First-principles data

compound; symmetry; system; theory; remark; electron work function [eV]; experimental value
NbTaS₄; -; two-dimensional (2D) nanosheet; DFT-PBEsol; -; 6.0; -
Sn₂AgPd₂(11-20) slab; #156; film 6.7 angstroms in thickness; DFT-PBEsol; -; 4.5; -
NbTaN₂(100) slab; #44; film 5.9 angstroms in thickness; DFT-PBEsol; -; 4.3; -
Ag; R-3m; (11-20) surface, 7.2 Å film; DFT-r2SCAN; doubtful: the k-mesh, or the interpolation on it, may be too coarse; 4.1; Ag (Fm-3m): work function = 4.31 eV (zero-temperature intercept of linear fit in T)
Cu₃AgPt(11-20) slab; #160; film 4.1 angstroms in thickness; AM05; -; 4.3; -
FeCo(100) slab; #65; film 8.3 angstroms in thickness; DFT-PBEsol; -; 4.2; -
Mo3CrN4; P-6m2; (11-20) surface, 7.0 Å film; DFT (LDA); doubtful; 4.7; -
rock-salt TaC(110) slab; #225; film 9.4 angstroms in thickness; DFT (LDA); -; 4.1; TaC (Fm-3m): work function = 3.93 eV (298 K)
ZrYCl₂; -; neutral missing Cl atom (VCl) (next to 3 Y) in a sheet, supercell of 36 atoms; DFT-PBE; doubtful; 4.6; -
Nb₂CN(100) slab; #44; film 7.5 angstroms in thickness; DFT-PBE; -; 4.0; -
MoW₂(001) slab; #139; film 18.9 angstroms in thickness; optB88-vdW; -; 4.4; -
Bi₂Ca; -; slab model of the (001) surface, thickness ~9 Å, Sr replacing the outermost Ca atoms; vdW-DF-cx; -; 3.3; -
NbTaTe₈(100) slab; #89; film 13.3 angstroms in thickness; DFT-PBE; -; 4.7; -
MoTi(010) slab; #65; film 9.2 angstroms in thickness; DFT-PBEsol; -; 4.7; -
SnTi₂S₃Se₃; -; two-dimensional (2D) nanosheet; DFT-PBEsol; doubtful; 5.5; -
ZrSeTe; P3m1; sheet, 2 layers; DFT (LDA); doubtful; 5.3; -
Ni₂YB₂C(100) slab; #139; film 5.3 angstroms in thickness; DFT-PBE; -; 4.0; -
LiAuO; I4/mmm; (100) surface, 4.6 Å film; PBE+D3(BJ)+SOC; -; 5.2; -
TiNiCdTe₄; #160; two-dimensional (2D) nanosheet, layer count 2; DFT (LDA); doubtful; 4.8; -
orthorhombic CoTe2; Pnnm; (010) surface, 9.4 Å film; DFT-PBEsol; -; 4.8; -
Bi₂S₃; -; Br at the S position (BrS) (3-fold site) in a sheet, 1/18 substitution; DFT-r2SCAN; doubtful; 4.1; -
Ni₂Fe₃(0001) slab; #166; film 12.1 angstroms in thickness; DFT-PBEsol; -; 3.9; -
C40 MoSi₂(0001) slab; -; film 4.4 angstroms in thickness; DFT-PBE; -; 4.2; MoSi2 (I4/mmm): work function = 4.73 eV
C; #166; two-dimensional (2D) nanosheet, layer count 2; rev-vdW-DF2; doubtful; 4.4; C (graphene monolayer, P63/mmc): work function = 4.4 eV (monolayer, UPS)